Computed values

Within r2SCAN+D3(BJ)-ATM, Al replacing Pt in Pt2VTa5 (No. 115) (1 out of 8) (remark: doubtful: it includes the strain energy of another functional's geometry) is found to have an energy of substitution of 0.8 eV.
Sn replacing Ni in Ta2NiO6 (No. 136) (1 out of 4) was studied in r2SCAN meta-GGA, where its energy of substitution equals 1.6 eV.
Si replacing Ge in Pd3BaGe (No. 74) (1 out of 6) was studied in r2SCAN meta-GGA, where its lattice parameter a equals 5.787 Å, its cell length b equals 9.382 Å, its length of lattice vector c equals 7.977 Å, its doped-site bond distance d_avg, averaged over the 6 nearest neighbours equals 2.432 Å and its relative change in volume per atom equals -0.616 %.
Within r2SCAN meta-GGA, a (001)-cut slab of Cr2TeO6 (around 9 Å in thickness) is found to have an electron affinity χ of 6.0 eV.
MoV6 (No. 12) was studied in GGA-PBEsol, where its bulk modulus B0 equals 208 GPa.
Within PET-OMAD-S (machine-learned potential), Ba3LiZn2Cd3Ga6 (C2) is found to have a V/N of 23 Å³/atom.
The (100) face of SnAl2Sr3Ge (No. 44) (8.7 Å thick) was studied in GGA-PBEsol, where its γ_surf equals 0.9 J m⁻².
In the lab, undoped Si (adamantine, Fd-3m) shows a band gap of 1.12 eV (300 K). Within LC-ωPBE, substitutional Re in Si (1 out of 32) is found to have a calculated largest gap near EF of 0.949 eV, a calculated E_LUMO − E_HOMO of 0.000 eV, a M_tot per cell of 1 Bohr magnetons and a highest spin magnetic moment among all atomic sites of 1.040 Bohr magnetons.
Pd7YSi2 (No. 139) was studied in HSE12, where its mean density of states in a window of roughly ±0.2 eV centred on EF equals 0.219 states/eV per atom.
Within r2SCAN+rVV10, a neutral Mg vacancy defect in MgLiBN2 (No. 119) (45-atom supercell) is found to have a M_tot per cell of 2 Bohr magnetons and a highest spin magnetic moment among all atomic sites of 0.203 Bohr magnetons.
Within r2SCAN meta-GGA, a neutral Cd vacancy defect (next to 2 Se and 2 Te) in Cd2Mg2Se3Te (No. 8) (32-atom cell, chemical potentials of the pure elements) is found to have an E_form of 3.0 eV.
The (010) face of InCu3Ag2 (No. 8) (4.6 Å thick) was studied in GGA-PBEsol, where its mean density of states in a window of roughly ±0.2 eV centred on EF equals 0.335 states/eV per atom.
CuSc4Mg3 (No. 123) was studied in mTASK, where its mean density of states in a window of roughly ±0.2 eV centred on EF equals 0.617 states/eV per atom.
The (100) face of Al4GaAs5 (No. 119) (4.0 Å thick) was studied in GGA-PBEsol, where its calculated electronic band gap equals 1.8 eV.
A (110)-cut slab of NiTiGe (≈8-Å-thick layer with the outermost Ge substituted by Si, indices in the ordered crystal's lattice basis) was studied in HSE06 hybrid DFT, where its ionization potential (IP) equals 4.1 eV.
Within PET-OMat-S (machine-learned potential), the (11-20) surface of Cd2HgSSe2 (P3m1) (8.5 Å film) is found to have a γ_surf of 0.2 J m⁻².
Pb replacing Tl in Tl2PdF6 (No. 164) (1 out of 6) was studied in GGA-PBEsol, where its M_tot per cell equals 1 Bohr magnetons and its highest spin magnetic moment among all atomic sites equals 0.187 Bohr magnetons.
Within BEEF-vdW, the (100) face of Ti5Si (No. 65) (7.8 Å thick) (remark: doubtful: it includes the strain energy of another functional's geometry) is found to have a γ_surf of 1.8 J m⁻².
Br replacing Cl in CrAgRb2Cl6 (No. 148) (1 out of 18) was studied in PBEsol+DMFT, where its maximum long-time d-shell magnetic moment in the paramagnetic phase equals 3.146 Bohr magnetons and its max. d-shell μ_inst equals 3.308 Bohr magnetons.
When undoped SiC (15R, R3m) is measured, the band gap is 2.9 eV (indirect). Within HSE06 hybrid DFT, Sn replacing Si (site 3 of 5) in 15R-SiC (No. 160) (1 out of 20) is found to have a calculated largest gap near EF of 2.684 eV and a calculated E_LUMO − E_HOMO of 2.684 eV.
MoAl5 (P6322) was studied in DFT-LDA, where its mean density of states in a window of roughly ±0.4 eV centred on EF equals 0.190 states/eV per atom.
A neutral Si vacancy defect in Ta2HfSi2 (No. 127) (40-atom cell, chemical potentials of the pure elements) was studied in TM (remark: doubtful: it includes the strain energy of another functional's geometry), where its E_form equals 3.1 eV.
Within HSE06 hybrid DFT, Sn substituting for Ga in Pt2Ga2Al (P-3m1) (1 in 18) is found to have a mean density of states in a window of roughly ±0.4 eV centred on EF of 0.162 states/eV per atom.
Within MACE-MPA-0 (machine-learned potential), Sb replacing Ge in Sr4GeTeI2 (No. 10) (1 out of 4) is found to have an energy of substitution of -1.0 eV.
Within r2SCAN meta-GGA, Sn substituting for Bi in BaAgBiSe3 (P21/m) (1 in 4) is found to have a lattice parameter a of 8.787 Å, a cell length b of 4.321 Å, a length of lattice vector c of 9.500 Å, a doped-site bond distance d_avg, averaged over the 6 nearest neighbours of 2.904 Å and a relative change in volume per atom of -0.806 %.
Within rMS-RPBEl, a neutral N vacancy (site 4 of 4) in Zr8CN7 (P4/mmm) (32-atom cell) is found to have a mean density of states in a window of roughly ±0.4 eV centred on EF of 0.318 states/eV per atom.
Experimentally, Fe3Si (Fm-3m) has a volume of 11.24 Å³/atom (diffraction). Within r2SCAN meta-GGA, Fe3Si (P63/mmc) (remark: doubtful) is found to have a V/N of 11 Å³/atom.
A neutral C self-interstitial in ZrHfCS (No. 187) (32-atom supercell) was studied in HSE06 hybrid DFT, where its mean density of states in a window of roughly ±0.4 eV centred on EF equals 0.209 states/eV per atom.
Ti substituting for Zr in ZrAuZn4 (P6/mmm) (1 in 6) was studied in GGA-PBEsol, where its mean density of states in a window of roughly ±0.4 eV centred on EF equals 0.404 states/eV per atom.
Within r2SCAN+SOC, CaCsSbCl6 (No. 149) is found to have an electron band mass of 1.74 m_e.
The (010) face of AlCoMnB2 (No. 38) (7.2 Å thick) was studied in GGA-PBEsol, where its calculated electronic band gap equals 0.0 eV.
Within r2SCAN+D3(BJ), a neutral S-on-Re antisite (next to 6 S) in ReMoS3Se (No. 8) (24-atom supercell) is found to have an average nearest-neighbor outward relaxation at the defect site of 0.055 Å and a maximum host-atom displacement of 0.140 Å.